DFT results

According to r2SCAN, Al5 Ge1 Zr2 (space group Cmmm, no. 65) has a D_calc of 4.67 g/cc, an energy above the lowest-energy combination of other phases of 16 meV/atom, a crystal binding energy relative to isolated atoms of 4.65 eV per atom and an electronic density of states at the Fermi level N(EF) of 0.20 per eV per atom.

At the r2SCAN level, Fe2 Si2 Tm1 (space group I4/mmm, no. 139) (remark: 4f moments left out) shows a highest magnetic moment on any atom of 2.56 μB, a magnetization of 0.76 T, a magnitude of the spin polarization at the Fermi level of 7 % and a lowest energy among non-FM spin configurations, referenced to FM of 41 meV per magnetic atom.

According to HSE06, Cu2 Hf1 K2 Te4 (space group C2/m, no. 12) has a theoretical bandgap of 0.1 eV.

According to r2SCAN, WO3 (space group P6mm) has an enthalpy of formation of -2.3 eV per atom. Experiment gives WO3 (P21/c) a formation enthalpy of -843.5 kJ/mol.

At the HSE06 level, Cu3AsS4 (space group I-42m) shows a theoretical lowest direct bandgap of 1.25 eV, a D_calc of 4.43 g/cc and an energy above the lowest-energy combination of other phases of -31 meV/atom. Experiment gives it a band gap of 1.2 eV and a density of 4.4 g/cm³ (luzonite).

According to r2SCAN, Sn2(CN2)3 (space group R-3c) has a volume per atom of 16 A^3/atom.

At the r²SCAN+rVV10 level, Ag1 Sb2 Se6(10-11) surface (space group P-31m, no. 162) shows a γ_surf of 0.3 J/m2.

According to r²SCAN+D4, Pt2 Te3 (space group R-3m, no. 166) has a K0 of 61 GPa.

According to r2SCAN, Mg1 O6 Pb1 Te1 (space group P321, no. 150) has a D_calc of 6.89 g/cc, an energy above the lowest-energy combination of other phases of 25 meV/atom and a crystal binding energy relative to isolated atoms of 4.17 eV per atom.

According to r2SCAN, Bi16 Hg1 O56 Zr15 (space group P1, no. 1) (spin-restricted) has an enthalpy of formation of -2.5 eV per atom.

According to r2SCAN, Cs2 H6 Na1 Y1 (space group Fm-3m, no. 225) has a K0 of 18 GPa.

According to HSE06, Ba1 Hf1 Na1 O6 Sb1 (space group P4_2/mmc, no. 131) (remark: without LO-TO splitting) has a highest Γ-point phonon frequency of 850 cm⁻¹.